DFT results

Within PBE0, PbFeO(BO3) (Pnma) is found to have a computed least direct gap of 4.30 eV. sodium ytterbium sulfide (NaYbS2) (R-3m, rhombohedral) was studied in HSEsol, where its lattice constant a equals 3.888 Å and its lattice constant c equals 19.622 Å. Measurements on it find a = 3.895, c = 19.831 Å (rhombohedral alpha-NaFeO2 delafossite, hexagonal setting, X-ray diffraction). Within PBE+D3, rock-salt EuS is found to have a longitudinal speed of sound of 4.23 km/s, a transverse speed of sound of 2.59 km/s and a Debye temperature of 288 K. When EuS (Fm-3m) is measured, the Debye temperature is 280 K (cubic). Within optB88-vdW, gurimite (Ba3V2O8) (remark: without LO-TO splitting) is found to have a top optical phonon of 846 cm⁻¹. melilite-type Sr2CdGe2OS6 was studied in HSE06+D3, where its computed least direct gap equals 3.80 eV. In the lab, it shows a band gap of 2.95 eV (optical). Within r²SCANh, CsErZnSe3 (Cmcm) (remark: 4f levels left out) is found to have a computed band gap of 3.22 eV. In the lab, it shows an optical gap of 2.56 eV (for the face normal to the 10.9 Å axis, at an unstated temperature, by optical absorption, on a single crystal). Within optB88-vdW, MgZn2-type HfMn2 is found to have an energy of formation of -0.29 eV per atom. Measurements on HfMn2 (P63/mmc) find a formation enthalpy of -60.9 kJ/mol (powder, high-temperature direct synthesis calorimetry). Within GGA-PBEsol, CsPbI2Br (Pnma, orthorhombic) is found to have a volume of 43.9 Å³ per atom. When CsPbI2Br (P21/m) is measured, the volume is 48.16 Å³/atom (295 K, diffraction). Within r²SCAN0, marcasite-type RuSb2 (Pnnm) (on the r2SCAN structure) is found to have a computed least direct gap of 1.66 eV. Experimentally, it has a smallest direct gap of 0.79 eV (orthorhombic marcasite-type, single crystal, along c, infrared reflectivity). perovskite YTiO3 (Pnma) was studied in r²SCAN+rVV10, where its lattice constant a equals 5.701 Å, its lattice constant b equals 7.571 Å and its lattice constant c equals 5.288 Å. As measured, it has a = 5.689, b = 7.609, c = 5.335 Å (293 K, diffraction, on the paper's own axes). Within vdW-DF2, alpha-AlO(OH) is found to have an isotropic shear modulus of 99.3 GPa, an isotropic Young's modulus of 237 GPa, an isotropic Poisson's ratio of 0.196, an elastic constant C11 of 269 GPa, an elastic constant C12 of 89.8 GPa and an elastic constant C13 of 57.0 GPa. Experimentally, it has a shear modulus of 117.2 GPa (by Brillouin spectroscopy, on a single crystal). Within optB86b-vdW, SrC2-I is found to have a volume of 18.7 Å³ per atom. Experiment gives SrC2 (I4/mmm) a volume of 19.09 Å³/atom (diffraction). CsSCN (Pnma, orthorhombic) was studied in r²SCAN+rVV10, where its bulk modulus equals 16 GPa. In experiments on it, the bulk modulus is 13.2 GPa (adiabatic). rock-salt GdAs was studied in revPBE, where its spin moment of Gd equals 6.95 μB. europium boride (EuB6) (Pm-3m, cubic) was studied in GGA-PBE, where its volume equals 10.2 Å³ per atom. As measured, it has a volume of 10.51 Å³/atom (diffraction). lanthanum boride (LaB4) (P4/mbm, tetragonal) was studied in B3LYP, where its energy of formation equals -0.57 eV per atom. PrRu4P12 (Im-3) was studied in r²SCAN+D4, where its isotropic shear modulus equals 113 GPa, its isotropic Young's modulus equals 279 GPa, its isotropic Poisson's ratio equals 0.240, its elastic constant C11 equals 326 GPa, its elastic constant C12 equals 105 GPa and its elastic constant C13 equals 105 GPa. rock-salt YS (Fm-3m) was studied in LAK, where its bulk modulus equals 96 GPa. Experimentally, it has a bulk modulus of 93 GPa (powder, high-pressure energy-dispersive XRD). LiAlSi2O6 (C2/c) was studied in vdW-DF2, where its computed least direct gap equals 5.43 eV. Within r2SCAN meta-GGA, CrVO4-type InVO4 is found to have an isotropic shear modulus of 45.0 GPa, an isotropic Young's modulus of 115 GPa, an isotropic Poisson's ratio of 0.281, an elastic constant C11 of 215 GPa, an elastic constant C12 of 68.5 GPa and an elastic constant C13 of 78.7 GPa. Within revTPSS, ytterbium telluride (YbTe) (Fm-3m, cubic) is found to have an isotropic shear modulus of 31.0 GPa, an isotropic Young's modulus of 75.4 GPa, an isotropic Poisson's ratio of 0.214, an elastic constant C11 of 122 GPa, an elastic constant C12 of 4.7 GPa and an elastic constant C13 of 4.7 GPa. Within r²SCAN+D3, rock-salt LiCl (Fm-3m) is found to have an energy of formation of -2.14 eV per atom. Experiment gives it a formation enthalpy of -405 kJ/mol (298 K). cubic elpasolite Cs2KMnF6 was studied in PBE0, where its bulk modulus equals 34 GPa. Within r²SCAN0, tetragonal CsAuI3 perovskite (I4/mmm) (on the r2SCAN+rVV10 structure) is found to have a computed least direct gap of 1.38 eV. In experiments on CsAuI3 (I4/mmm), the band gap is 1.31 eV. GdAgGe (P-62m) was studied in HSEsol, where its Debye temperature equals 308 K. gallium tin selenide (Ga4SnSe7) (Pc, monoclinic) was studied in HSE06+D3 (remark: D3 may have made this false), where its volume equals 25.6 Å³ per atom. Experiment gives it a volume of 26.25 Å³/atom (293 K, diffraction). indium iodide (InI) (Cmcm, orthorhombic) was studied in HSE06, corrected for spin-orbit coupling, where its energy of formation equals -0.51 eV per atom. Experimentally, InI (Cmcm) has a formation enthalpy of -116.3 kJ/mol, or -0.6027 eV/atom (298 K). Within r²SCAN+D3, calcite CaCO3 (R-3c) is found to have a static permittivity of 8.7. Experiment gives it a static permittivity of 8 (calcite). Mg10Si3O14(OH)4 (Pnn2, orthorhombic) was studied in BEEF-vdW, where its energy of formation equals -2.49 eV per atom. Experiment gives Mg10Si3O14(OH)4 (superhydrous B, Pnnm) a formation enthalpy of -9328 kJ/mol (298 K, drop-solution calorimetry). TiAl3-type TaPd3 (structure relaxed at the r²SCAN level) was studied in RPA, where its cohesive energy equals 5.22 eV per atom. Within G₀W₀@HSE06, spinel HgCr2S4 (structure relaxed at the r²SCAN level) is found to have a computed least direct gap of 1.57 eV. When it is measured, the optical gap is 1.4 eV (spinel, 298 K). alpha-ZrW2O8 (structure relaxed at the r²SCAN level) was studied in G₀W₀@PBE, where its computed band gap equals 5.77 eV. Experimentally, it has a band gap of 4.0 eV.